We ran DFT (PBE) on TaNbO₅ (tantalum niobium oxide) (P2₁/m, monoclinic) (+3% isotropic strain within the (001) plane) and found that its V/N is 15 Å³ per atom.
When rosiaite (PbSb₂O₆) (pressure: 6 GPa) is calculated with revPBE, the V/N is 15 Å³ per atom. As measured, PbSb2O6 (P-31m) at ambient pressure has a volume of 14.54 Å³/atom (diffraction).
When In₃ScAl₂N₆ (indium scandium aluminum nitride) (P31m, trigonal) is calculated with PET-MAD-S 1.6 (machine-learned potential), the V/N is 14 Å³ per atom.
We ran BLYP on SnZrO₃ (tin zirconium oxide) (Pm-3m, cubic) (pressure: 5 GPa) and found that its V/N is 15 Å³ per atom.
When HfTaGe2 (P4/mmm) is calculated with DFT (PBEsol), the V/N is 18 Å³ per atom.
We ran r2SCAN meta-GGA on the W-Ir-Co-Al compound WIrCoAl (P4mm, tetragonal) and found that its V/N is 13 Å³ per atom.
When MoSnS₄ (molybdenum tin sulfide) (Cmmm, orthorhombic) is calculated with DFT (PBEsol), the V/N is 21 Å³ per atom.
When monoclinic HfO2 (P21/c) (+1% uniaxial strain along [010]) is calculated with DFT (PBE), the V/N is 12 Å³ per atom. In experiments on unstrained HfO2 (P21/c), the volume is 11.53 Å³/atom (diffraction).
When CrNiAs (chromium nickel arsenide) (P-62m, hexagonal) (-1.2% isotropic strain within the (0001) plane) is calculated with DFT (PBE), the V/N is 13 Å³ per atom. As measured, unstrained CrNiAs (P-62m) has a volume of 13.09 Å³/atom (diffraction).
We ran DFT (PBE) on CdMgHg₂STe₃ (Amm2, orthorhombic) and found that its V/N is 33 Å³ per atom.
When PF₄Br (P4/nmm, tetragonal) is calculated with DFT-LDA, the V/N is 15 Å³ per atom.
We ran PET-OMat-S (machine-learned potential) on TaCu (Pm-3m) (started as CsCl type) and found that its V/N is 15 Å³ per atom.